Simulation summary

When Mo [Im-3m] is calculated with DFT-LDA, the second-order elastic constant C44 is 107.5 GPa, the isotropic Poisson ratio (VRH) is 0.309, the isotropic aggregate VP is 6.628 km/s, the transverse elastic wave velocity in the polycrystal is 3.482 km/s and the Debye temperature from elastic constants is 468.9 K. In the lab, it shows a C44 of 110 GPa (single crystal, 293 K, ultrasonic), a Poisson's ratio of 0.32, a longitudinal speed of sound of 6250 m/s (bcc), a transverse speed of sound of 3.35 km/s (polycrystal, 295 K) and a Debye temperature of 460 K (calorimetric, low-temperature specific heat).
We ran PET-OMAD-S (machine-learned potential) on tetragonal AlScGaN₃ [I4mm, #107] and found that its second-order elastic constant C44 is 184.7 GPa, its isotropic Poisson ratio (VRH) is 0.216, its isotropic aggregate VP is 8.886 km/s, its transverse elastic wave velocity in the polycrystal is 5.345 km/s and its Debye temperature from elastic constants is 823.9 K.
We ran MACE-MPA-0 (machine-learned potential) on rhombohedral LaTiRu₂O₆ [R3, #146] and found that its second-order elastic constant C44 is 37.33 GPa, its isotropic Poisson ratio (VRH) is 0.407, its isotropic aggregate VP is 5.743 km/s, its transverse elastic wave velocity in the polycrystal is 2.276 km/s and its Debye temperature from elastic constants is 334.6 K.
We ran MEAM (force field) on tetragonal CrFeNi₂ [P4mm, #99] and found that its second-order elastic constant C44 is 76.20 GPa, its isotropic Poisson ratio (VRH) is 0.350, its isotropic aggregate VP is 5.595 km/s, its transverse elastic wave velocity in the polycrystal is 2.685 km/s and its Debye temperature from elastic constants is 398.6 K.
When trigonal Zr₁₀Ge₇ [P3̄1m, #162] is calculated with PET-OMat-S (machine-learned potential), the second-order elastic constant C44 is 57.27 GPa, the isotropic Poisson ratio (VRH) is 0.260, the isotropic aggregate VP is 5.368 km/s, the transverse elastic wave velocity in the polycrystal is 3.059 km/s and the Debye temperature from elastic constants is 375.1 K.
We ran DFT-LDA on SnGeSe2 [P4/mmm] (remark: doubtful) and found that its second-order elastic constant C44 is 21.80 GPa, its isotropic Poisson ratio (VRH) is 0.251, its isotropic aggregate VP is 4.370 km/s, its transverse elastic wave velocity in the polycrystal is 2.518 km/s and its Debye temperature from elastic constants is 290.4 K.
We ran SevenNet-l3i5+D3(BJ) (machine-learned potential) on BaHgAsF [P4/nmm] and found that its second-order elastic constant C44 is 16.77 GPa, its isotropic Poisson ratio (VRH) is 0.331, its isotropic aggregate VP is 3.109 km/s, its transverse elastic wave velocity in the polycrystal is 1.563 km/s and its Debye temperature from elastic constants is 183.5 K.
We ran GGA-PBE on cubic ordered NaIn₀.₅Ga₀.₅ [F4̄3m, #216] and found that its second-order elastic constant C44 is 13.81 GPa, its isotropic Poisson ratio (VRH) is 0.317, its isotropic aggregate VP is 2.972 km/s, its transverse elastic wave velocity in the polycrystal is 1.538 km/s and its Debye temperature from elastic constants is 177.9 K.
We ran MACE-MPA-0 (machine-learned potential) on trigonal ordered Sn₀.₂₅Si₀.₇₅ [P3m1, #156] (at the lattice parameters of GeSi₃) and found that its second-order elastic constant C44 is 24.07 GPa.
We ran PET-OMat-S (machine-learned potential) on RhAuPb4 [I422] and found that its second-order elastic constant C44 is 12.37 GPa.
When wurtzite indium arsenide [P6₃mc, #186] is calculated with GFN1-xTB (tight binding), the second-order elastic constant C44 is 11.23 GPa, the isotropic Poisson ratio (VRH) is 0.373, the empirical Vickers hardness estimate is 2.213 GPa, the isotropic aggregate VP is 3.599 km/s, the transverse elastic wave velocity in the polycrystal is 1.617 km/s and the Debye temperature from elastic constants is 178.6 K. Experimentally, InAs (F-43m) has a Poisson's ratio of 0.28 (polycrystal), a longitudinal speed of sound of 4.2 km/s, a transverse speed of sound of 2.35 km/s and a Debye temperature of 249 K (bulk value). Experimentally, InAs (zinc blende, F-43m) has a microindentation hardness of 330 kgf/mm² (20 g load, PMT-3 microhardness tester).
We ran DFT-LDA on InGaSb2 [P3m1] (remark: doubtful) and found that its second-order elastic constant C44 is 20.98 GPa, its isotropic Poisson ratio (VRH) is 0.291, its empirical Vickers hardness estimate is 3.651 GPa, its isotropic aggregate VP is 3.787 km/s, its transverse elastic wave velocity in the polycrystal is 2.056 km/s and its Debye temperature from elastic constants is 217.2 K.
When trigonal ordered CdSe₀.₅Te₀.₅ [P3m1, #156] is calculated with PET-OMat-S (machine-learned potential), the second-order elastic constant C44 is 11.84 GPa, the isotropic Poisson ratio (VRH) is 0.341, the isotropic aggregate VP is 3.241 km/s, the transverse elastic wave velocity in the polycrystal is 1.591 km/s and the Debye temperature from elastic constants is 165.7 K.
When Cd3SSe2 [P-3m1] is calculated with GGA-PBEsol, the second-order elastic constant C44 is 37.56 GPa, the isotropic Poisson ratio (VRH) is 0.313, the isotropic aggregate VP is 4.174 km/s, the transverse elastic wave velocity in the polycrystal is 2.178 km/s and the Debye temperature from elastic constants is 260.8 K.
When AlGa2SbAs2 [P3m1] is calculated with PET-MAD-S 1.6 (machine-learned potential), the second-order elastic constant C44 is 32.24 GPa, the isotropic Poisson ratio (VRH) is 0.249, the empirical Vickers hardness estimate is 5.437 GPa, the isotropic aggregate VP is 4.701 km/s, the transverse elastic wave velocity in the polycrystal is 2.716 km/s and the Debye temperature from elastic constants is 307.7 K.
We ran PET-OMAD-S (machine-learned potential) on trigonal Y₃Si₂Br [P3̄m1, #164] and found that its second-order elastic constant C44 is 36.96 GPa.
We ran GGA-PBE on trigonal In₂AlSb₃ [P3m1, #156] (remark: doubtful) and found that its second-order elastic constant C44 is 18.92 GPa, its isotropic Poisson ratio (VRH) is 0.304, its empirical Vickers hardness estimate is 2.743 GPa, its isotropic aggregate VP is 3.587 km/s, its transverse elastic wave velocity in the polycrystal is 1.903 km/s and its Debye temperature from elastic constants is 194.8 K.
We ran PET-MAD-S 1.6 (machine-learned potential) on hexagonal KSn₂AsBr₂ [P6̄m2, #187] and found that its second-order elastic constant C44 is 20.54 GPa, its isotropic Poisson ratio (VRH) is 0.285, its isotropic aggregate VP is 3.345 km/s, its transverse elastic wave velocity in the polycrystal is 1.834 km/s and its Debye temperature from elastic constants is 193.8 K.
We ran rSCAN on B2 nickel monoaluminide and found that its second-order elastic constant C44 is 130.8 GPa, its isotropic Poisson ratio (VRH) is 0.305, its isotropic aggregate VP is 6.821 km/s, its transverse elastic wave velocity in the polycrystal is 3.614 km/s and its Debye temperature from elastic constants is 529.1 K. When NiAl (Pm-3m) is measured, the C44 is 112.1 GPa (single crystal) and the Poisson's ratio is 0.318 (ultrasonic pulse-echo).
When LuYAl2O6 [P4/mmm] is calculated with MACE-MPA-0 (machine-learned potential), the second-order elastic constant C44 is 142.3 GPa.
When trigonal ordered GaP₀.₂₅As₀.₅Sb₀.₂₅ [P3m1, #156] is calculated with PET-MAD-S 1.6 (machine-learned potential), the second-order elastic constant C44 is 33.55 GPa, the isotropic Poisson ratio (VRH) is 0.239, the empirical Vickers hardness estimate is 5.968 GPa, the isotropic aggregate VP is 4.750 km/s, the transverse elastic wave velocity in the polycrystal is 2.780 km/s and the Debye temperature from elastic constants is 319.9 K.
We ran PET-MAD-S 1.6 (machine-learned potential) on trigonal ScTaP₂ [P3̄m1, #164] and found that its second-order elastic constant C44 is 108.8 GPa.
When face-centered cubic ruthenium is calculated with DFT-LDA, the second-order elastic constant C44 is 270.0 GPa, the isotropic Poisson ratio (VRH) is 0.265, the isotropic aggregate VP is 7.054 km/s, the transverse elastic wave velocity in the polycrystal is 3.987 km/s and the Debye temperature from elastic constants is 559.6 K. In the lab, Ru (A3, P63/mmc) shows a Debye temperature of 580 K. In the lab, Ru (P63/mmc) shows a Poisson's ratio of 0.245 (single crystal, Hill average of measured single-crystal constants). In the lab, Ru (hcp, P63/mmc) shows a longitudinal speed of sound of 6530 m/s (293 K) and a transverse speed of sound of 3740 m/s.
When trigonal GaBSb₂ [P3m1, #156] is calculated with PET-OMAD-S (machine-learned potential), the second-order elastic constant C44 is 27.31 GPa.